When CoNi3Si8 (space group Pmmm, #47) (-1.5% (001) biaxial strain) is calculated with GFN1-xTB (tight binding), the E(ε) − E(0) is 2.338 meV/atom and the avg. in-plane stress (+ = tension) is -1.724 GPa.
We ran DFT (PBEsol) on AsSSe2Tl3 (space group Cm, #8) ([001] axis strained uniaxially by +1.6%) and found that its hole effective mass (harmonic mean over directions) is 0.456 m_e.
We ran DFT (PBE) on rh-In2O3 (remark: without LO-TO splitting) and found that its highest Γ-point phonon frequency is 566 1/cm. Experimentally, In2O3 (R-3c) has a highest zone-centre phonon of 590.3 cm⁻¹ (powder, room-temperature Raman scattering).
We ran PBE+U on Cu2Mn3O5 (space group R-3m, #166) and found that its electronic density of states near the Fermi level (within about 0.2 eV) is 0.372 states/eV per atom, its degree of spin polarisation around EF is 100 % and its largest single-site spin moment (m_max) is 4.421 μB.
When LaZnPO (space group P4/nmm) (-1% biaxial strain in the (100) plane) is calculated with HSE06@PBE, the calculated direct gap Eg,dir is 1.371 eV. Experimentally, unstrained LaZnPO (P4/nmm) has a band gap of 1.5 eV (approximate).
We ran DFT (PBEsol) on Cd3O6Sc2 (space group R3m, #160) and found that its conduction-band effective mass is 0.26 m_e.
When GeSi (space group P3m1, #156) is calculated with DFT (PBE), the unit-cell parameter a is 3.962 angstrom, the c is 12.99 angstrom, the D_calc is 3.790 g/cc, the avg. NN distance rNN is 2.410 angstrom and the closest interatomic contact involving silicon is 2.358 angstrom.
When SrZn2As2 (space group P-3m1) is calculated with DFT (PBE), the calculated direct gap Eg,dir is 0.352 eV.
When full-Heusler NbFe2Al (space group Fm-3m) (-0.75% biaxial strain in the (001) plane) is calculated with PET-OMat-S (machine-learned potential), the V/N is 12.8 Å^3/atom.
When O6PbTiY2 (space group R32, #155) (constrained to the Y2PbZrO6 lattice) is calculated with DFT (PBE), the calculated direct gap Eg,dir is 1.546 eV.
When Co2GeNi2Si (space group P-6m2, #187) (at 6 gigapascals) is calculated with PET-OMat-S (machine-learned potential), the V/N is 10.9 Å^3/atom.
We ran DFT-LDA on GeSiS2Se2 (space group C2) (+0.5% uniaxial strain along [001]) and found that its static dielectric constant κ is 10.0.
When CuGd3Si2 (space group Pnma, #62) is calculated with PBE+U, the magnetic moment is 3.84 μ_B/atom.
We ran r2SCAN meta-GGA on MnO5Sr2V (space group Ima2, #46) and found that its magnetic moment is 0.67 μ_B/atom.
When MoSi6TaV (space group P2, #3) (-1.2% (001) biaxial strain) is calculated with DFT (PBE), the unit-cell parameter a is 4.621 angstrom, the b-axis length is 6.419 angstrom, the c is 4.694 angstrom, the D_calc is 6.771 g/cc, the avg. NN distance rNN is 2.498 angstrom and the shortest center-to-vertex distance in the Si coordination polyhedron is 2.476 angstrom.
We ran PET-MAD-S 1.6 (machine-learned potential) on Ga2PSb (space group P-4m2, #115) ((001) biaxial strain, ε∥ = +1.5%, ε⊥ = 0) and found that its E(ε) − E(0) is 4.584 meV/atom and its avg. in-plane stress (+ = tension) is 1.949 GPa.
We ran DFT (PBEsol) on CoFe8Mn3 (space group R32, #155) ([1-100] axis strained uniaxially by -2.25%) and found that its c is 23.25 angstrom, its D_calc is 9.468 g/cc, its avg. NN distance rNN is 2.378 angstrom, its shortest center-to-vertex distance in the Co coordination polyhedron is 2.382 angstrom, its largest Co–ligand distance in the first coordination shell is 2.435 angstrom and its average transverse strain is 0.557 %.
We ran PET-MAD-S 1.6 (machine-learned potential) on Ca3P4SrZn2 (space group Amm2, #38) and found that its lowest optical-branch frequency at the BZ center (negative for an imaginary mode) is 64.95 1/cm.
We ran DFT (PBEsol) on AlIn3N4 (space group P3m1, #156) and found that its bulk modulus B0 is 147 GPa.
We ran GFN1-xTB (tight binding) on Ge5Si3 (space group P3m1, #156) (+1.2% (0001) biaxial strain) and found that its calculated band gap is 0.25 eV.
We ran DFT (PBEsol) on CoCuLa2Sb4 (space group P-4m2, #115) and found that its electronic density of states near the Fermi level (within about 0.2 eV) is 0.692 states/eV per atom, its degree of spin polarisation around EF is -30.69 % and its largest single-site spin moment (m_max) is 0.684 μB.
When ClIIn2 (space group Amm2, #38) is calculated with GW (G0W0 from PBEsol), the calculated band gap is 1.70 eV.
We ran DFT (PBE) on WGe2 (space group I4/mmm) and found that its V/N is 15.6 Å^3/atom.
We ran r2SCAN meta-GGA on Ge2In2O7 (space group Fd-3m, #227) (+0.5% (110) biaxial strain) and found that its conduction-band effective mass is 0.22 m_e.
We ran mBJ on Cd2SSe (space group R3m, #160) ((0001) biaxial strain, ε∥ = +3%, ε⊥ = 0) and found that its calculated direct gap Eg,dir is 2.065 eV.
When CK4SeZn (space group R3m, #160) (-3% (0001) biaxial strain) is calculated with DFT (PBE), the unit-cell parameter a is 5.369 angstrom, the c is 25.70 angstrom, the D_calc is 2.428 g/cc, the avg. NN distance rNN is 2.670 angstrom, the shortest center-to-vertex distance in the K coordination polyhedron is 2.864 angstrom and the largest K–ligand distance in the first coordination shell is 4.046 angstrom.
We ran DFT (PBE) on zinc-blende SeZn (space group F-43m, #216) (+3% (111) biaxial strain) and found that its lowest optical-branch frequency at the BZ center (negative for an imaginary mode) is 175.9 1/cm.
When NaMnAs (space group P4/nmm) (+2.4% biaxial strain in the (110) plane) is calculated with TASK, the magnetic moment is 0.00 μ_B/atom.
When ITl (space group F-43m, #216) is calculated with r2SCAN+rVV10, the V/N is 59.4 Å^3/atom. In the lab, ITl (Pm-3m) shows a volume of 36.99 Å³/atom (diffraction).
We ran DFT (PBE) on LiNi6Sn4 (space group R-3m, #166) and found that its magnetic moment is 0.00 μ_B/atom.
We ran r2SCAN meta-GGA on CdGa2S4 (space group Fd-3m, #227) (ε = +2.4% along [001], all other strain components zero) (remark: doubtful) and found that its hole effective mass (harmonic mean over directions) is 0.717 m_e. Measurements on unstrained CdGa2S4 (I-4) find a hole mass of 0.59 m_e (single crystal, 10 K, analysis of measured exciton spectra).
We ran PET-MAD-S 1.6 (machine-learned potential) on ZnPbSSe (space group R3m) (remark: without LO-TO splitting) and found that its highest Γ-point phonon frequency is 293 1/cm.